First-principles data

With hybrid DFT (HSE06), we obtain for a sheet of BN (space group P-6m2) (3 layers) a calculated direct band gap of 5.930 eV. As measured, BN (hexagonal (h-BN), P63/mmc) has a smallest direct gap of 6.45 eV (film, doped, 300 K, photocurrent excitation spectroscopy).
Calculations on rock-salt scandium mononitride with HSE06+D3(BJ) yield a calculated direct band gap of 2.020 eV. Experiment gives it a smallest direct gap of 2.1 eV (rock-salt).
Calculations on an ultrathin sheet of Mo2SSe3 (space group Pmn2_1, No. 31) (2 layers) with GLLB-SC yield a calculated direct band gap of 1.691 eV.
Calculations on a film, in (0001) orientation, of aluminum oxide (about 11 Å thick, with In for the outermost Al) with HSE06@PBE yield a calculated direct band gap of 3.686 eV.
With PBE+D3(BJ), we obtain for an ultrathin sheet of arsenic tritelluride (space group C2/m, No. 12) (4 layers) a calculated direct band gap of 0.500 eV. Measurements on bulk As2Te3 (monoclinic, C2/m) find a band gap of 1.0 eV (0 K).
With HSEsol, we obtain for Al2PAs (11-20) (space group R3m, No. 160) (7.9 Å film) a calculated direct band gap of 2.280 eV.
Calculations on the (001) surface of KI (space group Fm-3m) (14.0 Å film) with HSE06@PBE yield a calculated direct band gap of 4.943 eV. Experimentally, bulk KI (rocksalt, Fm-3m) has a band gap of 6.2 eV.
With HSE06@PBE, we obtain for ilmenite-type lithium tantalate a calculated direct band gap of 6.272 eV. Measurements on LiTaO3 (R3c) find a smallest direct gap of 4.9 eV (298 K).
Calculations on Cd6Te5Se (10-10) (space group P31m, No. 157) (20.8 Å film) with DFT-PBE yield a calculated direct band gap of 0.961 eV.
With DFT-PBE, we obtain for ilmenite magnesium metatitanate (0001) (14.0 Å film) a calculated direct band gap of 2.318 eV. In the lab, bulk MgTiO3 (geikielite, R-3) shows a band gap of 3.7 eV.
With DFT-PBE, we obtain for an ultrathin sheet of 3R-tungsten disulphide (space group R3m, No. 160) (1 layer) a calculated direct band gap of 1.921 eV. Experiment gives bulk WS2 (3R, R3m) a smallest direct gap of 2.06 eV (77 K, A exciton transition energy, exciton binding not added).
Calculations on zinc-blende SiGe (110) (5.9 Å film, hydrogen-capped) with DFT (r2SCAN) yield a calculated direct band gap of 1.778 eV.
With HSE06@PBE, we obtain for a sheet of InTe (space group R3m) (1 layer) a calculated direct band gap of 2.276 eV. Experimentally, InTe (P63/mmc) has a band gap of 1.8 eV (film, 2 layers, scanning tunnelling spectroscopy).
Calculations on a film, in (110) orientation, of HfSnS4 (about 8 Å thick ({100} on the underlying cubic axes), with Te for the outermost S) with DFT (r2SCAN) yield a calculated direct band gap of 0.523 eV.
With GLLB-SC, we obtain for ZnSiPAs (space group Cc) a calculated direct band gap of 2.014 eV.
With DFT (LDA), we obtain for a sheet of BiSbTe3 (space group R3m) (2 layers) a calculated direct band gap of 0.464 eV.
Calculations on AlBN2 (010) (space group Cm, No. 8) (5.4 Å film) with HSE06@PBE yield a calculated direct band gap of 3.493 eV.
With HSE06@PBE, we obtain for CsCl-type cesium auride (110) (12.4 Å film) a calculated direct band gap of 1.724 eV.
With PBE0@PBE, we obtain for potassium bismuth sulfide (11-20) (space group R-3m, No. 166) (8.2 Å film) a calculated direct band gap of 3.452 eV. Measurements on bulk KBiS2 (alloy, Fm-3m) find a band gap of 1.23 eV (diffuse reflectance).
Calculations on rhombohedral lanthanum oxyfluoride (0001) (6.7 Å film) with PW91 yield a calculated direct band gap of 4.431 eV.
With DFT-PBEsol, we obtain for SrCdF4 (11-20) (space group R-3m, No. 166) (7.9 Å film) a calculated direct band gap of 4.293 eV.
With hybrid DFT (HSE06), we obtain for HgTiN2 (11-20) (space group P3m1, No. 156) (3.4 Å film) a calculated direct band gap of 2.807 eV.
With r2SCAN+D3(BJ)-ATM, we obtain for the (11-20) surface of InAlSbAs (space group P3m1) (10.9 Å film) a calculated direct band gap of 1.255 eV.
Calculations on wurtzite zinc sulphide (10-10) (9.8 Å film) with HSE06@PBE yield a calculated direct band gap of 3.514 eV. When bulk ZnS (2H, P63mc) is measured, the band gap is 3.91 eV (2 K, gap at Gamma).